Simulation summary

(001) O4 W1 Zn1 surface (P21/c, No. 14), 5.1 Å thick by vdW-DF3-opt1 -> IP 7.4 eV
ordered GaSe0.5S0.5 (P-3m1, No. 164), nanosheet, layer number N = 1 by PET-OMAD-S+D3(BJ) (machine-learned potential) -> cleavage energy E_cl 0.5 J/m^2
Ge5 Si1 (P31m, No. 157) by PET-OMAD-S (machine-learned potential) -> C44 37.56 GPa, Poisson's ratio from the Hill-averaged bulk and shear moduli 0.242, calculated Vickers hardness (empirical relation) 6.581 GPa
Al1 Mn1 (P4/mmm, No. 123) by PBEsol -> a-axis lattice constant 2.730 angstrom, unit-cell parameter c 3.418 angstrom [observed: a = 2.77, c = 3.54 Å (τ, tetragonally distorted CsCl type)]
Co6Cu2AgAl6 (Fmmm) by PBEsol -> crystal density 6.772 g/cm³, ⟨d_NN⟩ 2.463 angstrom, a-axis lattice constant 3.970 angstrom, unit cell dimension b 11.92 angstrom, unit-cell parameter c 15.56 angstrom, mean nearest-neighbour (NN) distance of copper for a coordination number of 14 2.771 angstrom
Al3 Nb2 Ru1 (P63/mmc, No. 194) by MACE-MPA-0 (machine-learned potential) -> Hill shear modulus 70.77 GPa, Hill-averaged Young's modulus 182.1 GPa, C11 229.0 GPa, C12 88.73 GPa, C13 102.2 GPa, C33 238.9 GPa
Hf5 Sb2 V1 Zr1 (Amm2, No. 38) by LDA (remark: doubtful: it includes the strain energy of another functional's geometry) -> Zr6VSb2–Hf6VSb2 mixing energy (P-62m endmembers as reference) 11.43 meV per atom
LaRhSn2 (Cmcm) by BEEF-vdW -> DOS near E_F (about ±0.2 eV) 0.513 states/eV per atom
SnSi6C2Ge5 (P1), P substituting for Ge (site 1 of 5), 1 in 10 by HSE06 -> substitution energy 0.1 eV
Ba2 Mn1 O3 (C2/c, No. 15), point defect La_{Ba} (site 2 of 2), 1 out of 8 by HSE06 (remark: not the ground state) -> calculated gap between the highest occupied and lowest unoccupied levels 0.980 eV, net spin magnetic moment per cell 19 Bohr magnetons, max. atomic spin moment m_s 4.119 Bohr magnetons
rock-salt CdS, vanadium substitutional on Cd, with 12.5% vanadium by HSE06 (remark: doubtful) -> calculated largest energy gap near the Fermi level 0.812 eV [observed: undoped CdS (P63mc): band gap 2.58 eV (at 1.3 K)]
(001) Ca4 Ir1 Zn1 surface (C2/c, No. 15), 11.0 Å thick by HSE06 -> DOS near E_F (about ±0.2 eV) 0.514 states/eV per atom
Ag1 Mg1 Sr2 (P4/mmm, No. 123) by PBEsol -> bulk elastic modulus 26 GPa
In4HgSe3 (Pmn21) by HISS -> DOS near E_F (about ±0.4 eV) 0.027 states/eV per atom
(11-20) Cr1 Fr1 Se2 surface (R3m, No. 160), 3.9 Å thick by r²SCAN -> total magnetic moment per atom 0.8 Bohr magnetons per atom
ordered In0.375Ga0.625P0.25Sb0.75 (Pmm2, No. 25), neutral point defect V_{P} (next to 4 Ga), 32-atom simulation cell by r²SCAN -> average outward displacement of the defect's nearest neighbors -0.025 angstrom, largest atomic shift in the host crystal 1.012 angstrom
(110) Co1 Hf1 Mn1 Nb1 surface (F-43m, No. 216), 8.7 Å thick by SevenNet-0 (machine-learned potential) -> surface energy per unit area 1.8 J/m^2
As1 Li1 S1 Se1 (Pm, No. 6), neutral point defect Li_{S}, 48-atom simulation cell by HSE06 -> calculated largest energy gap near the Fermi level 0.272 eV, calculated gap between the highest occupied and lowest unoccupied levels 0.000 eV
Ba1 Cl1 N3 (P21/m, No. 11) by HSE06 -> calculated minimum direct energy gap 5.598 eV
(001) Fe surface (Fm-3m, No. 225), 6.8 Å thick by r²SCAN (remark: doubtful) -> max. atomic spin moment m_s 2.907 Bohr magnetons
(100) As4 Be1 Ge2 Zn1 surface (I-4, No. 82), 13.8 Å thick by r²SCAN -> EA 4.3 eV
Ag1 Mn1 Na1 Te2 (P3m1, No. 156), point defect As_{Te} (next to 1 Ag and 3 Mn), 1 out of 12 by r2SCAN+rVV10 (remark: not the ground state) -> net spin magnetic moment per cell 29.01 Bohr magnetons, max. atomic spin moment m_s 4.526 Bohr magnetons
La1 Sc6 Y1 (P-6m2, No. 187) by HSE06 -> DOS near E_F (about ±0.4 eV) 1.322 states/eV per atom
(100) In5 Ti2 surface (P4/mbm, No. 127), 5.0 Å thick by PBEsol+DMFT -> largest paramagnetic-state d-shell local moment at long times 0.792 Bohr magnetons, highest instantaneous on-site magnetic moment of the d electrons 1.816 Bohr magnetons, quasiparticle mass enhancement 1.542
K2HfH6 (P-62m), (10-10) surface, 5.4 Å film by TASK -> IP 3.5 eV
Mo1 Rh3 Zn2 (P4/mmm, No. 123) by PBEsol -> wavenumber of the lowest-lying optical phonon at the Brillouin zone centre (negative if imaginary) 102.6 1/cm
La5YSb6 (C2/m) by r²SCAN -> calculated energy gap 0.0 eV
(001) Mg3 Zr4 surface (I4/mmm, No. 139), 16.9 Å thick by r²SCAN -> DOS near E_F (about ±0.2 eV) 1.017 states/eV per atom
(100) Al3 Pt1 Ru2 surface (Cmmm, No. 65), 8.4 Å thick by LDA -> DOS near E_F (about ±0.2 eV) 0.615 states/eV per atom
Ga2 La1 Sc1 (P4/mmm, No. 123) by HISS -> bulk elastic modulus 70 GPa
Al1 Ga2 Pt2 (P-3m1, No. 164) by PET-OMAD-S (machine-learned potential) (remark: without LO-TO splitting) -> highest optical phonon frequency at Γ 315 1/cm
Nb1 Ni2 Zn3 (P4/mmm, No. 123) by PBEsol -> volume per atom 13 A^3/atom